Calculated properties

fluorite-type CoSi2 (Fm-3m), (111) surface, 9.2 Å film; RPBE; work function φ: 5.00 eV [lab value: CoSi2 (Fm-3m): work function = 4.77 eV (photoemission in ultrahigh vacuum)]
C2 Si1 W1 (P3m1), (11-20) face, thickness t = 9.3 Å; PBEsol; DOS within ~0.2 eV of EF: 0.347 states/eV per atom
L21 Co₂ZnGe, (110) face, thickness t = 8.0 Å; PBEsol; mean nearest-neighbor separation: 2.409 Å; distance between the top and bottom atomic planes of the slab: 6.586 Å; minimum nearest-neighbour distance: 2.368 Å
Ge1 Mo1 Si3 W1 (Amm2); PBEsol; DOS within ~0.4 eV of EF: 0.154 states/eV per atom